Calculated properties

We ran DFT-PBE on the (100) facet of PbSi2Ge3 (space group I-4m2, #119) (6.2 Å slab) and found that its work function is 4.35 eV.
When the neutral Ti self-interstitial in titanium diantimonide (TiSb2) (space group I4/mcm, #140) (24-atom supercell) is calculated with SCAN, the D(E) averaged from about 0.4 eV below to about 0.4 eV above E_F is 0.549 states/eV per atom.
When Ti incorporated on the Nb sublattice in ordered Ta0.6Nb0.4C (space group R-3m, #166) (substitution level 1/8) is calculated with DFT-r2SCAN, the ΔE_sub is -0.98 eV.
When O incorporated on the F sublattice in PbFCl (space group Pmmn, #59) (-2% (100) epitaxial strain, dopant fraction 1/8) is calculated with DFT-PBE (remark: doubtful: it includes the strain energy of another functional's geometry), the ΔE_sub is 3.61 eV.
As measured, RbBr (Fm-3m) has a volume of 40.65 Å³/atom (diffraction). When B2 rubidium bromide is calculated with DFT (LDA), the volume is 31.3 Å^3/atom.
When As incorporated on the Si sublattice (next to 4 Si) in GeSi2 (space group P3m1, #156) (substitution level 1/36) is calculated with GFN1-xTB (tight binding), the calculated largest spacing between adjacent energy levels near the Fermi level is 0.406 eV and the calculated E_gap (HOMO-LUMO) is 0.000 eV.
Experimentally, bulk SiO2 (P42/mnm) has an optical gap of 8.75 eV (single crystal, 290 K, optical absorption threshold). When the (0001) facet of α-quartz silica (12.7 Å slab) is calculated with HSE06@PBE, the calculated direct gap E_g,dir is 5.786 eV.
When the (11-20) facet of TiVC2 (titanium vanadium carbide) (space group R-3m, #166) (9.0 Å slab) is calculated with DFT-PBE, the work function is 4.02 eV.
We ran PBE+D3(BJ) on a sheet of Sc2Sb2SeTe5 (space group Cm) (1 layer) and found that its cleaving energy is 0.43 J/m^2.
We ran DFT-r2SCAN on In6Ga6AsP2Sb9 (space group P1, #1) and found that its E_f is -0.25 eV/atom.
We ran DFT-PBEsol on ordered PtGe0.5Si0.5 (space group Pmma, #51) and found that its unit cell dimension a is 4.898 Å, its cell length b is 4.902 Å and its cell length c is 5.008 Å.
When MgZnSiO4 (space group Imma, #74) is calculated with rigid-ion Morse (force field), the Voigt–Reuss–Hill shear modulus is 102.8 GPa, the E_Hill is 261.1 GPa, the Poisson's ratio ν_H in the Hill approximation is 0.270, the polycrystalline longitudinal elastic wave velocity v_l is 8.493 km s⁻¹, the transverse sound velocity v_t of the polycrystalline aggregate is 4.766 km s⁻¹ and the elastic-constant Debye temperature T_D is 744.8 K.
We ran r²SCAN+D3(BJ) on Fe incorporated on the Ga sublattice (site 2 of 2) in gallium selenide (GaSe) (space group P-6m2, #187) (substitution level 1/16) and found that its unit cell dimension a is 3.764 Å, its cell length c is 15.88 Å, its average bond length at the dopant site (4 nearest neighbors) is 2.425 Å and its ΔV_atom/V_atom is -0.584 %.
When WVS4 (tungsten vanadium sulfide) (space group C2/m, #12) is calculated with optB88-vdW (remark: doubtful: it includes the strain energy of another functional's geometry), the E_f is -1.05 eV/atom.
When Cu substituting for Ni (site 1 of 2) in CoNi3Si8 (space group Cmmm) (1 in 6) is calculated with DFT-PBEsol, the D(E) averaged from about 0.4 eV below to about 0.4 eV above E_F is 0.259 states/eV per atom.
When a neutral Sc vacancy defect in In2ScGaO6 (indium scandium gallium oxide) (space group R3, #146) (40-atom supercell) is calculated with DFT-PBEsol, the total magnetic moment per cell is 3 Bohr magnetons and the maximum atom-resolved spin moment is 0.394 Bohr magnetons.
We ran RPBE on the (100) facet of Ga-Ta compound Ga2Ta3 (space group P4/mbm, #127) (6.8 Å slab) and found that its work function is 4.17 eV.
When In4Al2P3As3 (space group Cm, #8) is calculated with DFT-r2SCAN, the volume is 25.1 Å^3/atom.
When the (11-20) facet of ordered AgBr0.5I0.5 (space group R3m, #160) (4.5 Å slab) is calculated with HSE06@PBE, the calculated VBM–CBM gap is 3.24 eV.
We ran PBE+D3(BJ) on ScNbS4 (space group P2/m) and found that its volume is 19.8 Å^3/atom.
When I incorporated on the Te sublattice (site 3 of 4) in ordered W0.25Mo0.75Te2 (space group Pmm2, #25) (substitution level 1/16) is calculated with DFT-PBEsol, the calculated largest spacing between adjacent energy levels near the Fermi level is 0.611 eV and the calculated E_gap (HOMO-LUMO) is 0.000 eV.
We ran vdW-DF2 on Ba3In2O6 (barium indium oxide) (space group I4/mmm, #139) (remark: doubtful: it includes the strain energy of another functional's geometry) and found that its E_f is -2.39 eV/atom.
When In3Ga3AlBN8 (space group Cm, #8) is calculated with DFT-PBE, the crystal density is 5.870 g/cm^3, the mean nearest-neighbor separation is 1.893 Å, the unit cell dimension a is 22.07 Å, the cell length b is 3.293 Å, the cell length c is 5.647 Å and the conventional unit-cell parameter β is 104.1 deg.
When a neutral Mn vacancy defect in MnBi2Te4 (manganese bismuth telluride) (space group R-3m, #166) (28-atom supercell, elemental reference states) is calculated with PBE+D3(BJ), the energy of formation is 0.67 eV.
We ran PET-OMat-S (machine-learned potential) on the (100) facet of NbPSe (space group Immm, #71) (8.6 Å slab) and found that its surface formation energy is 1.07 J/m^2.
We ran PET-OMat-S+D3(BJ) (machine-learned potential) on Ti substituting for Ga in Al3GaN4 (space group Pm-3m) (1 in 4) and found that its ΔE_sub is -2.25 eV.
When the (001) facet of eta-AuSn4 (space group Ccce, #68) (6.7 Å slab) is calculated with DFT-PBEsol, the work function is 4.01 eV.
When ordered PdGe0.5Si0.5 (space group Pmc21, #26) is calculated with PET-OMat-S (machine-learned potential), the lowest zone-center optical phonon frequency (negative if imaginary) is 79.55 1/cm.
When W3MoSe4S4 (space group Pm) is calculated with r²SCAN+rVV10 (remark: doubtful: it includes the strain energy of another functional's geometry), the E_f is -0.81 eV/atom.
We ran DFT-r2SCAN on a neutral Nb vacancy defect in TiNbC2 (titanium niobium carbide) (space group R-3m, #166) (28-atom supercell) and found that its D(E) averaged from about 0.4 eV below to about 0.4 eV above E_F is 0.243 states/eV per atom.
We ran DFT-PBEsol on the (010) facet of pyrite palladium diselenide (12.5 Å slab) and found that its D(E) averaged from about 0.2 eV below to about 0.2 eV above E_F is 0.462 states/eV per atom.
Experimentally, bulk AgGaS2 (I-42d) has a band gap of 2.67 eV (powder, UV-visible diffuse reflectance). We ran PBE0@PBE on the (110) surface of chalcopyrite AgGaS2 (space group I-42d) (4.1 Å film) and found that its calculated VBM–CBM gap is 4.32 eV.